Lattice constant c: calculated and measured

MgCePd (P-62m)
- calculated, PBEsol: 4.037 Å
- lab: 4.103 Å
- lab: 4.104 Å (X-ray diffraction)

infinite-layer CaFeO2 (P4/mmm)
- calculated, r²SCAN: 3.164 Å
- calculated, PBEsol: 3.164 Å
- calculated, PBE: 3.216 Å
- lab: 3.354 Å (diffraction)

Ca2N (R-3m)
- calculated, r2SCAN+rVV10: 19.21 Å
- calculated, PBEsol: 19.05 Å
- calculated, r²SCAN: 19.3 Å
- calculated, PBE: 19.25 Å
- calculated, LDA: 18.77 Å
- lab: 18.972 Å (298 K, diffraction)
- lab: 19.1 Å (powder diffraction)

RbAu4In6 (P-6m2)
- calculated, r²SCAN: 4.437 Å
- lab: 4.486 Å (293 K, X-ray diffraction)

chalcopyrite-type ZnGeP2
- calculated, PBE: 10.84 Å
- calculated, PBEsol: 10.71 Å
- calculated, HSE06: 10.74 Å
- calculated, LDA: 10.63 Å
- calculated, PBE0: 10.72 Å
- lab: 10.75 Å (CuFeS2 type)
- lab: 10.771 Å (chalcopyrite, 298 K)

Bi2Te3-type In2Te3 (R-3m)
- calculated, PBE+D3(BJ): 28.27 Å
- calculated, r2SCAN+D3(BJ): 29.34 Å
- calculated, PBE: 29.17 Å
- calculated, rVV10: 28.97 Å
- calculated, r2SCAN+rVV10: 29.3 Å
- lab: 29.65 Å (tetradymite type, high-pressure phase)

EuPd2Sb2 (P4/nmm)
- calculated, PBE+U: 10.71 Å
- lab: 10.561 Å
- lab: 10.627 Å (single crystal, 173 K, single-crystal X-ray diffraction)

EuMg2Sb2 (P-3m1)
- calculated, r²SCAN: 7.661 Å
- calculated, PBEsol: 7.503 Å
- calculated, HSEsol: 7.67 Å
- calculated, PBE: 7.651 Å
- calculated, PBE0: 7.779 Å
- lab: 7.724 Å (diffraction)
- lab: 7.667 Å (trigonal CaAl2Si2-type, single crystal, 6.6 K, single-crystal neutron diffraction)
- lab: 7.723 Å (trigonal CaAl2Si2-type, 300 K, powder XRD)

trilayer nickelate La4Ni3O8
- calculated, PBE: 26.32 Å
- calculated, PBEsol: 26.07 Å
- calculated, r²SCAN: 26.23 Å
- lab: 26.037 Å (15 K, neutron powder diffraction)
- lab: 26.092 Å (single crystal, 295 K, synchrotron single-crystal XRD)

LaRuSi3 (I4mm)
- calculated, PBEsol: 9.906 Å
- calculated, r²SCAN: 9.985 Å
- calculated, PBE: 9.993 Å
- lab: 9.944 Å (BaNiSn3-type tetragonal, powder X-ray diffraction)
- lab: 9.953 Å (single crystal, 300 K, single-crystal X-ray diffraction)
- lab: 9.938 Å (tetragonal BaNiSn3 type, powder X-ray diffraction)

corundum-type Mg4Ta2O9
- calculated, PBE+D3: 14.05 Å
- calculated, PBE0: 14.03 Å
- calculated, PBE: 14.17 Å
- calculated, HSE06: 14.03 Å
- calculated, PBEsol: 14.01 Å
- lab: 14.143 Å (Nb2Mn4O9 type)
- lab: 14.046 Å (diffraction)
- lab: 14.035 Å (single crystal, single-crystal X-ray diffraction)

Zr3Al3C5 (P63/mmc)
- calculated, PBE: 27.69 Å
- calculated, PBEsol: 27.46 Å
- calculated, r²SCAN: 27.63 Å
- lab: 27.642 Å (powder, X-ray diffraction)

TaSiAs (P4/nmm)
- calculated, PBEsol: 7.853 Å
- calculated, r²SCAN: 7.876 Å
- calculated, PBE: 7.93 Å
- lab: 7.857 Å (diffraction)

KRhF6 (R-3)
- calculated, r²SCAN: 7.229 Å
- lab: 7.36 Å (powder XRD)
- lab: 7.271 Å (single crystal, 158 K, single-crystal XRD)

Er2O2S (P-3m1)
- calculated, PBEsol: 6.487 Å
- lab: 6.548 Å (powder XRD)

1H-CaAlSi (P-6m2)
- calculated, r²SCAN: 4.411 Å
- calculated, PBE: 4.377 Å
- calculated, PBEsol: 4.293 Å
- lab: 4.414 Å (hexagonal 1H, flat AlSi planes, single crystal, synchrotron x-ray and neutron diffraction)